DFT results

When RbKSe2O8F2 in #1 (under biaxial strain of -3% in the (010) plane) is calculated with r2SCAN, the atomic volume is 15.9 Å³/atom.
When Si2H7NS in #9 is calculated with r2SCAN+rVV10, the effective mass of electrons is 0.68 mₑ.
When HgMgRb2F6 in #225 is calculated with vdW-DF-cx, the atomic volume is 16.1 Å³/atom.
We ran AM05 on BaO6Br2 in #15 (remark: doubtful) and found that its effective mass of electrons is 1.28 mₑ.
We ran OFR2 on Ge2Si2C in Imm2 (at 4 GPa) and found that its density of states within about 0.2 eV of the Fermi energy is 0.084 states/eV per atom.
When Ga2In2PSb3 in #156 (under an applied pressure of 2 GPa) is calculated with r2SCAN, the relative volume change is -3.608 %.
When Pt3PdSi4 in #2 (uniaxial strain ∥ [100]: -4.5%) is calculated with HSE06, the atomic volume is 14.6 Å³/atom.
We ran r2SCAN on RhHf in #51 and found that its formation energy per atom is -0.88 eV per atom. In the lab, RhHf (Pm-3m) shows a formation enthalpy of -191.6 kJ/mol (experimental value quoted from Topor and Kleppa).
When PbAg2CaSSe3 in #1 is calculated with HSE06, the theoretical energy band gap is 0.00 eV.
We ran r2SCAN on HfCdSi2O7 in #5 and found that its effective mass of electrons is 0.50 mₑ.
When Fe4PbAs10O22 in #2 (under biaxial strain of -1% in the (001) plane) is calculated with LDA (remark: not the ground state), the total magnetic moment per atom is 0.54 μB per atom.
When SnPb6STe6 in #160 is calculated with PET-OMAD-S (machine-learned potential), the formation energy per atom is -0.38 eV per atom.
We ran LAK on Ga4Ag2YCa in #38 (remark: doubtful: it includes the strain energy of another functional's geometry) and found that its formation energy per atom is -0.37 eV per atom.
We ran HSE06 on Gd2O2Te in #139 and found that its theoretical energy band gap is 1.76 eV.
We ran HSE06 on WHf6Si in #200 and found that its formation energy per atom is 0.06 eV per atom.
When B2CS in I-42d is calculated with SevenNet-0 (machine-learned potential), the atomic volume is 8.7 Å³/atom.